First-principles data

Compound & Symmetry & Case & expt. & Functional & Remark & Mean atomic volume [Å^3/atom] \\
\hline
orthorhombic Sc$_2$IrCoGa$_4$ & No. 38 & +2% (001) biaxial strain & - & SevenNet-0 (machine-learned potential) & - & 16.6 \\
trigonal Hf$_2$SnS$_5$Se & No. 156 & +1.5% (0001) biaxial strain & - & PET-OMat-S+D3(BJ) (machine-learned potential) & - & 22.8 \\
cubic BaNi$_4$InO$_7$ & No. 216 & spin-parallel state & - & LDA & doubtful & 12.0 \\
monoclinic Pb$_2$Sn$_2$HgS$_5$ & No. 8 & +1% (001) biaxial strain & - & PET-OMat-S (machine-learned potential) & - & 26.8 \\
trigonal MgHg$_2$Te$_3$ & No. 164 & - & - & mBEEF & - & 27.3 \\
tetragonal Y$_2$Ge$_2$O$_7$ & No. 96 & - & volume = 13.02 Å³/atom (diffraction) & MACE-MPA-0 (machine-learned potential) & - & 13.5 \\
tetragonal Rh$_4$AuMg$_3$ & No. 141 & under 7.5 GPa & - & PBEsol & - & 14.1 \\
trigonal BeCd$_5$S$_4$Te$_2$ & No. 156 & - & - & PBEsol & - & 25.6 \\